Calculated properties

| crystal | symmetry | functional | volume [Å³ per atom] | experiment |
|---|---|---|---|---|
| LaCrGe$_{3}$ | P6$_{3}$/mmc, no. 194 | DFT-r2SCAN | 19.8 | volume 19.20 Å³/atom (295 K, diffraction) |
| calcium tetrafluoroberyllate (CaBeF$_{4}$) | Cmcm, no. 63 | DFT-r2SCAN | 11.9 | - |